Computed values

RPBE predicts that stannite Cu2ZnGeSe4 (I-42m) has a volume per atom of 23.5 Å³ per atom. In experiments on it, the volume is 21.73 Å³/atom (diffraction).
B3LYP predicts that monoclinic Na2IrO3 (C2/m) has a volume per atom of 11.6 Å³ per atom.
LDA predicts that rhombohedral CoCO3 (R-3c) has a volume per atom of 8.4 Å³ per atom. Experimentally, it has a volume of 9.39 Å³/atom (diffraction).
PBE gives tetragonal HoPO4 (I41/amd) a volume per atom of 12.1 Å³ per atom. Measurements on it find a volume of 11.86 Å³/atom (diffraction).
revTPSS gives K2AgVS4 (Fddd) a volume per atom of 26.6 Å³ per atom. Measurements on K2AgVS4 (Fddd) find a volume of 26.18 Å³/atom (diffraction).
r²SCAN predicts that orthorhombic Rb3Ti3O(PO4)3(P2O7) (Pca21) has a volume per atom of 13.9 Å³ per atom.
r²SCAN-L gives rhombohedral CdCl2 (R-3m) a volume per atom of 25.8 Å³ per atom. In the lab, it shows a volume of 24.94 Å³/atom (diffraction).
r²SCAN+D3 predicts that V6O13 (C2/m) has a volume per atom of 11.3 Å³ per atom. Measurements on it find a volume of 11.49 Å³/atom (diffraction).
SCAN gives δ-AuSn a volume per atom of 22.3 Å³ per atom. In the lab, it shows a volume of 22.35 Å³/atom (diffraction).
SCAN gives Ag5SbS4 (Cmc21) a volume per atom of 21.1 Å³ per atom. Experimentally, Ag5SbS4 (Cmc21) has a volume of 20.87 Å³/atom (diffraction).
PBE predicts that hexagonal W5B21 (P63/m) has a volume per atom of 8.6 Å³ per atom.
vdW-DF2 gives L12 TaRh3 a volume per atom of 15.9 Å³ per atom. In the lab, it shows a volume of 14.38 Å³/atom (diffraction).